Calculated properties

According to r2SCAN+D3(BJ), 3R-tungsten(IV) sulfide (R3m) (remark: doubtful: two programs disagree under rev-vdW-DF2) has a lattice thermal conductivity along the c axis at 300 K of 3.514 W/(m K). Experiment gives WS2 (P63/mmc) a thermal conductivity of 1.7 W/(m K) (along c, 295 K).
At the r²SCAN level, Al2SSe2 (I41md) (remark: doubtful) shows a lattice thermal conductivity along the c axis at 300 K of 4.716 W/(m K).